First-principles data

[GGA-PBEsol] Sr2PbS4 (P21/m), fixed Sr2GeS4 cell: computed lowest direct bandgap = 0.735 eV
[HSE] SrPbZn2O2S2 (P3m1): computed lowest direct bandgap = 3.420 eV
[r²SCAN] BaSr2MgSi2O8 (P-3m1): computed lowest direct bandgap = 5.917 eV
[HSE] LaInF6 (Fm-3m), +2% equibiaxial strain in (001): computed lowest direct bandgap = 8.034 eV, strain energy E_s = 10.07 meV atom⁻¹, average in-plane normal stress (+ tensile, − compressive) = 3.582 GPa
[HSE] MgS (P63mc): computed lowest direct bandgap = 4.559 eV
[HSE] B4 MgSe: computed lowest direct bandgap = 3.615 eV; vs observed: MgSe (zinc blende, F-43m): band gap = 4.05 eV (300 K)
[HSE] GeSH2 (Cm): computed lowest direct bandgap = 3.481 eV
[DSH] ordered In0.5Al0.5P0.5As0.5 (R3m), +1% equibiaxial strain in (0001): computed lowest direct bandgap = 2.013 eV
[HSE] CdCN2 (I-42d), on the lattice of ZnCN2 (remark: doubtful: a control may not isolate what it is meant to, or may not be quite as described): computed lowest direct bandgap = 3.779 eV
[HSE] InGaAl2N4 (R-3m): computed lowest direct bandgap = 3.811 eV
[HSEsol] SbOBr (P4/nmm): computed lowest direct bandgap = 3.023 eV
[HSE] CsKRb2Li4Te4 (I4mm): computed lowest direct bandgap = 3.122 eV
[r2SCAN+D3(BJ)] Cs3RbTe2 (P-4m2), -0.75% biaxial strain in the (001) plane: computed lowest direct bandgap = 2.237 eV
[HSE] B2NP (P-4m2), external pressure of 6 GPa: computed lowest direct bandgap = 1.384 eV
[GGA-PBEsol] SrMgO2 (P4/mmm): computed lowest direct bandgap = 1.962 eV
[HISS+SOC] ordered In0.75Al0.25As0.5Sb0.5 (P3m1), external pressure of 6 GPa: computed lowest direct bandgap = 0.448 eV
[DD-r2SCANH] Nb2O5 (C2/m): computed lowest direct bandgap = 5.230 eV; vs observed: Nb2O5 (orthorhombic, Pbam): band gap = 3.5 eV
[GGA-PBEsol] Cs2MoO2S2 (C2/c), -2.4% equibiaxial strain in (001): computed lowest direct bandgap = 2.405 eV
[rMGGAC] arsenopyrite-type FeAsSe: computed lowest direct bandgap = 0.882 eV; vs observed: band gap = 0.6 eV (Arrhenius slope of resistivity)
[HSE] alpha-AgGaO2 (R-3m), -3% axial strain along [0001] at fixed cross-section: computed lowest direct bandgap = 3.890 eV; vs observed: unstrained AgGaO2 (Pna21): band gap = 2.19 eV (powder)
[B3LYP] ordered GaAs0.25P0.25Sb0.5 (I-4), +1.5% axial strain along [100] at fixed cross-section: computed lowest direct bandgap = 0.821 eV, strain energy E_s = 1.751 meV atom⁻¹, uniaxial stress (+ tensile, − compressive) = 1.409 GPa
[PBE0] ordered W0.75Mo0.25Se0.5Te1.5 (P3m1): computed lowest direct bandgap = 1.282 eV
[r2SCAN+rVV10] WO2Cl2 (Pmc21), -3% equibiaxial strain in (100) (remark: doubtful): computed lowest direct bandgap = 1.926 eV; vs observed: unstrained WO2Cl2 (Cc): band gap = 2.8 eV (UV-vis diffuse reflectance)
[HSEsol] Al3B2P3As2 (R3m), -1.5% biaxial strain in the (0001) plane: computed lowest direct bandgap = 1.415 eV, strain energy E_s = 5.424 meV atom⁻¹, average in-plane normal stress (+ tensile, − compressive) = -3.401 GPa